DFT results

NiHg7As8P8 (P1) by r2SCAN+rVV10 => volume 24.8 Å³ per atom
Mg<sub>36</sub>CoIr<sub>17</sub> (P4/mmm) by r2SCAN => volume 16.5 Å³ per atom
Nd<sub>3</sub>B<sub>2</sub>N<sub>4</sub> (Immm) by r2SCAN => volume 13.4 Å³ per atom
Mg<sub>2</sub>IrO<sub>4</sub> (C222<sub>1</sub>) by r2SCAN => volume 10.9 Å³ per atom
Pb<sub>3</sub>V<sub>2</sub>O<sub>8</sub> (lead orthovanadate) (P2<sub>1</sub>/c) by HSE06 => volume 15.9 Å³ per atom [measured: Pb3V2O8 (R-3m): volume 16.27 Å³/atom (diffraction)]
ScZr<sub>7</sub> (P-6m2) by r2SCAN => volume 23.5 Å³ per atom
MgP2 (P41212) by r2SCAN => volume 23.1 Å³ per atom
ZrFe<sub>3</sub>Ge<sub>2</sub> (Pnma) by r2SCAN => volume 14.5 Å³ per atom